DFT results

With PBEsol, we obtain for Nb7Mo (P4/mmm) a bulk modulus of 192 GPa.

With r2SCAN, we obtain for Pb3Be3S2Se4 (Cm) an electron effective mass of 1.13 m_e.

When Te (P3121) is measured, the band gap is 0.33 eV. With HSE12s, we obtain for tellurium (Te) (P2_12_12_1) a calculated band gap of 0.00 eV.

With B3LYP, we obtain for Ga6P4SbAs (C222) (same cell size and shape as In6P4SbAs) a calculated band gap of 0.42 eV.